RbLaCrO4 (space group Pbcm)
functional: PBE+U
largest spin moment on one atom: 2.080 μB

MnSe (space group R-3m), +2% biaxial strain in the (0001) plane, other dimensions held
functional: vdW-DF
largest spin moment on one atom: 4.400 μB

KNaCr2Se4 (space group C2/m), spins alternating (001) planes
functional: HSEsol
largest spin moment on one atom: 3.080 μB

Bi2FeAlO6 (space group R3), +3% biaxial strain in the (0001) plane, other dimensions held
functional: DFT (PBEsol)
remark: not the ground state
largest spin moment on one atom: 3.941 μB
mean in-plane stress, positive in tension: 9.825 GPa

BaMnC2O6 (space group R-3c)
functional: r2SCAN meta-GGA
largest spin moment on one atom: 4.590 μB

Ca3MnAl9Si5 (space group P-62m)
functional: DFT (PBE)
largest spin moment on one atom: 0.000 μB

VO (space group I4/mmm)
functional: PBE+U
largest spin moment on one atom: 2.507 μB

Sr2ZrMnO6 (space group P4/mmm)
functional: WC
remark: not the ground state
largest spin moment on one atom: 2.730 μB

MnS (space group Cmc2_1)
functional: HSE06 hybrid DFT
largest spin moment on one atom: 4.321 μB
measured: MnS (α, Fm-3m): ordered moment = 5 μB (for Mn, 4.2 K)

SrGd2O4 (space group Pnma)
functional: PBE+U
largest spin moment on one atom: 6.840 μB
measured: ordered moment = 6.8 μB (for Gd, 1.6 K, powder neutron diffraction)

MnCo2Zn7O10 (space group P3m1)
functional: PBE+U
largest spin moment on one atom: 4.540 μB

GdAgTi2O6 (space group Pmc2_1)
functional: PBE+U
largest spin moment on one atom: 6.840 μB

MnNi (space group Amm2), +3% uniaxial strain along [010], other dimensions held
functional: DFT (PBEsol)
largest spin moment on one atom: 2.205 μB
energy relative to the unstrained cell: 6.503 meV/atom

SrCaRuO4 (space group I4mm)
functional: HSE06 hybrid DFT
largest spin moment on one atom: 1.112 μB

Ca4Fe7Ni2O17 (space group P1)
functional: PBE+U
largest spin moment on one atom: 4.240 μB

MnNiZn2Te4 (space group Pmm2), -1% biaxial strain in the (001) plane
functional: DFT (PBE)
remark: doubtful
largest spin moment on one atom: 4.013 μB
energy relative to the unstrained cell: 0.586 meV/atom
mean in-plane stress, positive in tension: -0.302 GPa